First-principles data

When GeSi3 in R3m (-1.5% biaxial strain parallel to (0001)) is calculated with GGA-PBE, the volume is 20.8 Å³/atom.

When Zn6WO8 (zinc tungsten oxide) in Fm-3m (under 4 GPa) is calculated with PET-OMAD-S (machine-learned potential), the volume is 10.5 Å³/atom.

When MgCuP (magnesium copper phosphide) in P-62m is calculated with r²SCAN, the density of states within about 0.2 eV of the Fermi level is 0.013 states/eV per atom.

When MgZnO2 in Cm (-2.4% uniaxial strain along [010]) is calculated with GGA-PBE (remark: doubtful), the hole mass (harmonic mean over directions) is 0.836 m_e.

When hcp Fe in P63/mmc (+1% biaxial strain in the (0001) plane) is calculated with optB88-vdW, the volume is 10.3 Å³/atom. In experiments on unstrained Fe (Im-3m), the volume is 11.64 Å³/atom (10 K, diffraction).

When GeSiO4 in Pmn2_1 (shear strain of +4.5% between the [001] and [100] directions) is calculated with LDA, the electron effective mass is 0.39 m_e.

We ran GGA-PBEsol on Mo2As2O in R-3m (+1.5% [0001] uniaxial strain) and found that its density of states within about 0.2 eV of the Fermi level is 0.711 states/eV per atom, its energy relative to the unstrained cell is 2.316 meV/atom and its uniaxial stress, positive in tension is 2.536 GPa.

When Ce3Ga intermetallic in Pm-3m (under 0.5 GPa) is calculated with LDA, the lattice constant a is 4.463 Å, the density is 9.153 g/cm³, the mean distance to the nearest neighbour is 3.156 Å, the shortest distance from Ga to its first shell of neighbours is 3.156 Å, the longest distance from Ga to its first shell of neighbours is 3.156 Å and the change in volume is -0.694 %.

When HfSnO4 (hafnium tin oxide) in Cmmm (-1.2% [001] uniaxial strain) is calculated with HSE06@PBE, the calculated smallest direct gap is 4.236 eV.

We ran RPBE on AlTaO4 (aluminum tantalum oxide) in I-4m2 (remark: doubtful: it includes the strain energy of another functional's geometry) and found that its formation energy is -2.72 eV/atom.

When In2MoO6 (indium molybdenum oxide) in P-31m is calculated with vdW-DF-C09, the formation energy is -1.79 eV/atom.

We ran GGA-PBEsol on Sn3Ge3N8 in P-6 (-1% biaxial strain parallel to (0001)) and found that its calculated band gap is 0.83 eV.

We ran PBE+D3 on MgZnSe2 (magnesium zinc selenide) in Cmmm and found that its volume is 25.9 Å³/atom.

We ran GGA-PBE on Li2CoCl4 (lithium cobalt chloride) in Cmmm (-1.5% biaxial strain parallel to (001)) and found that its lattice constant a is 7.199 Å, its lattice constant b is 10.10 Å, its lattice constant c is 3.657 Å, its density is 2.680 g/cm³, its mean distance to the nearest neighbour is 2.465 Å and its shortest distance from Co to its first shell of neighbours is 2.426 Å. As measured, Li2CoCl4 (low temperature orthorhombic, Cmmm) has a = 7.139, b = 10.19, c = 3.594 Å (3.5 K, neutron powder diffraction, on the paper's own axes).

When 2H-WSe2 in P63/mmc (+3% biaxial strain in the (0001) plane) is calculated with GFN1-xTB (tight binding), the lowest optical phonon at the zone centre (negative if imaginary) is 20.54 cm⁻¹.

We ran r²SCAN on fluorite ThO2 (-2% biaxial strain parallel to (001)) (remark: without LO-TO splitting) and found that its highest zone-center phonon is 483 cm-1. As measured, ThO2 (Fm-3m) has a highest zone-centre phonon of 466 cm⁻¹ (by Raman spectroscopy, on a single crystal).

When Zn3CdS3Se in Amm2 is calculated with GGA-PBE, the elastic Debye temperature is 283.6 K.

When Sr2HfZrO6 in Fm-3m is calculated with GGA-PBE (remark: without LO-TO splitting), the highest zone-center phonon is 828 cm-1.

When Fe2CoPd in P4/mmm (-1.5% biaxial strain in the (001) plane) is calculated with r²SCAN, the magnetic moment is 2.05 μB/atom.

When SiO2 in I4/mmm (at 12 GPa) is calculated with HSE06@PBE, the calculated smallest direct gap is 7.159 eV. Measurements on SiO2 (P42/mnm) at ambient pressure find an optical gap of 8.75 eV (single crystal, 290 K, optical absorption threshold).

We ran GGA-PBE on TaV2CN2 in Amm2 and found that its formation energy is -0.81 eV/atom.

When Cu2BaGeO4 in P-3m1 is calculated with MACE-MPA-0 (machine-learned potential), the formation energy is -1.13 eV/atom.

When rutile TiO2 in P4_2/mnm (under 7.5 GPa) is calculated with r²SCAN, the calculated smallest direct gap is 2.353 eV. Measurements on TiO2 (rutile, P42/mnm) at ambient pressure find a smallest direct gap of 3.2 eV.

When CdHgTe2 (cadmium mercury telluride) in P-4m2 (+2% biaxial strain parallel to (100)) is calculated with Stillinger-Weber (force field), the energy relative to the unstrained cell is 5.867 meV/atom and the mean in-plane stress, positive in tension is 1.373 GPa.